DFT results

compound; space group; theory; net magnetization [μB per atom]; experimental value
CeInGaH; No. 156; r2SCAN meta-GGA; 0.3; -
β-FeP4; C2/c; r2SCAN meta-GGA; 0.0; -
Pb2Au4SeS3; P21; r2SCAN+rVV10; 0.0; -
KAg3O2; No. 166; r2SCAN meta-GGA; 0.0; -
ScMn4Al8; No. 139; r2SCAN meta-GGA; 0.9; -
TiMn5Ga3Sn; No. 8; r2SCAN+rVV10; 1.6; -
KNaPdO2; Imm2; r2SCAN+rVV10; 0.0; -
quaternary Heusler CrFeCoGa; -; r2SCAN meta-GGA; 0.5; saturation moment per atom = 0.5175 μB (cubic quaternary Heusler, LiMgPdSn type, 8 K, magnetisation isotherm)
TlRuF6; No. 166; r2SCAN meta-GGA; 0.0; -
RbAsCl6; No. 166; r2SCAN+rVV10; 0.0; -
Rb2Se2O3; No. 164; r2SCAN meta-GGA; 0.0; -
BeSc2(SO4)4; No. 81; r2SCAN meta-GGA; 0.0; -
D022 NbAl3; I4/mmm; DFT (PBE); 0.0; -
Gd2MgZn; P4/mmm; DFT (PBE); 3.7; -
LaMgAg; No. 189; DFT (PBE); 0.0; -
potassium hexafluorovanadate(V); No. 148; r2SCAN+rVV10; 0.0; -